Computed values

With PBEsol, we obtain for the (100) surface of cubic GeTe (Fm-3m) (12.0 Å film) (remark: doubtful: the cells may differ in a second way, such as a distortion that only some of them made, so their differences needn't come from the stated change) an E_surf of 0.22 J/m².
With HSE06, we obtain for a rhombohedral KO3Br(11-20) slab (R3m) (11.8 Å thick film) an electron affinity (EA) of 1.88 eV.
Calculations on a 2D form of orthorhombic ordered MoSe0.5Te1.5 (Pmn21) (thickness 1 layer) with vdW-DF-C09 yield a calculated direct band gap of 1.182 eV.
With HSE06, we obtain for the (111) surface of Cu2O (Pn-3m) (5.0 Å film) an electron affinity (EA) of 4.10 eV. Measurements on Cu2O (Pn-3m) find an electron affinity of 3.1 eV (approximate value).
With RPBE, we obtain for a neutral Al_In center in rhombohedral InAlAsSb (R3m) (28-atom cell, chemical potentials of the pure elements) (remark: doubtful: it includes the strain energy of another functional's geometry) a ΔEf of -0.49 eV.
With PBE, we obtain for the (010) surface of Nb2CN (C2/m) (6.3 Å film) an E_vac − EF of 3.74 eV.
With PBEsol, we obtain for a neutral Cu_i center in chalcopyrite copper gallium disulfide (32-atom cell, chemical potentials of the pure elements) a ΔEf of 2.37 eV.
With PBEsol, we obtain for a neutral C_i center in rhombohedral PdNiSi4 (R-3m) (simulation box of 24 atoms) an electronic density of states near the Fermi level (within about 0.4 eV) of 0.293 states/eV per atom.
Calculations on tetragonal IrCu7 (P4/mmm) with PBEsol yield an electronic density of states near the Fermi level (within about 0.4 eV) of 0.509 states/eV per atom.
With RPBE, we obtain for a rhombohedral GaBAs2(11-20) slab (R3m) (5.5 Å thick film) an E_vac − EF of 4.93 eV.
Calculations on C15 TaV2 (Fd-3m) with BLYP yield an electronic density of states near the Fermi level (within about 0.4 eV) of 1.304 states/eV per atom.
With r²SCAN, we obtain for hexagonal Mn3Sn (P63/mmc) an electronic density of states near the Fermi level (within about 0.2 eV) of 0.752 states/eV per atom, a spin polarization P close to the Fermi level of -37.00 % and a highest spin magnetic moment among all atomic sites of 3.113 μ_B. Measurements on it find an ordered moment of 3 μB (hexagonal, AB-stacked breathing kagome, for Mn, neutron diffraction).
Calculations on the (10-10) surface of MgYAg (P-62m) (13.1 Å film) with MACE-MPA-0 (machine-learned potential) yield an E_surf of 0.97 J/m².
Calculations on an orthorhombic PtGa4(110) slab (Ccce) (5.0 Å thick film) with rev-vdW-DF2 yield an E_vac − EF of 4.54 eV.
With PBEsol, we obtain for NaCl-type sodium hydride a lattice parameter along the a axis of 4.778 Å, a ρ of 1.461 g/cc, a mean nearest-neighbour (NN) spacing of 2.389 Å and an average distance from Na to its 6 nearest neighbors of 2.389 Å. Experimentally, it has a = 4.89 Å (rock salt) and a density of 1.4 g/cm³ (rock-salt).
Calculations on hcp Cu (P63/mmc) with WC yield an electronic density of states near the Fermi level (within about 0.2 eV) of 0.325 states/eV per atom and a mean Fermi velocity ⟨vF⟩ of 9.617 10⁵ m/s.
With PBEsol, we obtain for Sn substituting for Mo (site 2 of 3) in TaMoN2 (P3) (1 in 9) a substitution energy E_sub of 3.31 eV.
With SevenNet-0 (machine-learned potential), we obtain for Nb2Cr2CN (P4mm) a bulk modulus K of 257 GPa.
With HSE06, we obtain for the (11-20) surface of NiAs-type CrTe (P63/mmc) (10.1 Å film) a calculated bandgap of 0.00 eV. When bulk CrTe (B8_1 (NiAs type), P63/mmc) is measured, the band gap is 0 eV (metallic, no gap).
Calculations on a sheet of Ta2SiS2 (R-3m) (2 layers) with PBE+D3(BJ) yield a mean nearest-neighbour (NN) spacing of 2.501 Å, a thickness between the outermost atoms of 14.49 Å and an average interlayer spacing of 8.579 Å.
Calculations on monoclinic Ga5AlP5As (Pm) with PET-MAD-S 1.6+D3(BJ) (machine-learned potential) yield a bulk modulus K of 79 GPa.
Calculations on a neutral Va_Ge center in monoclinic CoNi3GeSi3 (Pm) (simulation box of 32 atoms) with r2SCAN+rVV10 yield an electronic density of states near the Fermi level (within about 0.4 eV) of 0.346 states/eV per atom.
With LDA, we obtain for a neutral Va_S center (site 5 of 6) in monoclinic ordered WS1.2Se0.8 (Cm) (30-atom cell, chemical potentials of the pure elements) (remark: doubtful: it includes the strain energy of another functional's geometry) a ΔEf of 3.90 eV.
With PBEsol, we obtain for a (111)-oriented surface of cubic potassium hexachloromolybdate(IV) (K2MoCl6) (Fm-3m) (16.8 Å thick film) an E_vac − EF of 5.14 eV.
With LAK, we obtain for a trigonal ordered Ga0.5In0.5Sb(11-20) slab (P3m1) (9.1 Å thick film) an electron affinity (EA) of 3.73 eV.
With HSE03, we obtain for a 2D form of rhombohedral Sb2STe2 (R3m) (thickness 1 layer) (remark: doubtful) an electron affinity (EA) of 3.90 eV.
Calculations on the (10-10) surface of Ti3CN2 (P-3m1) (5.2 Å film) with PBE yield a mean nearest-neighbour (NN) spacing of 1.938 Å, a z_max − z_min of the slab's atomic positions of 4.021 Å and a min. internuclear distance of 1.905 Å.
With LDA, we obtain for a neutral H_i center in tetragonal Ba2ScTaO6 (P4/mmm) (simulation box of 30 atoms) a net spin magnetic moment per cell of 1 μ_B and a highest spin magnetic moment among all atomic sites of 0.631 μ_B.
With mBJ, we obtain for a neutral Li vacancy in ferroelectric LiTaO3 (R3c) (40-atom cell) a net spin magnetic moment per cell of 1 μ_B and a highest spin magnetic moment among all atomic sites of 0.206 μ_B.
With revPBE, we obtain for a rutile vanadium dioxide(100) slab (11.3 Å thick film) a net magnetic moment μ of 0.33 μB per atom.
With r²SCAN, we obtain for KRb3Ni2O4 (Amm2) a CBM effective mass of 7.30 m_e.
With HSE06@PBE, we obtain for a (110)-oriented surface of orthorhombic germania (GeO2) (C2221) (4.4 Å thick film) an electron affinity (EA) of 4.31 eV.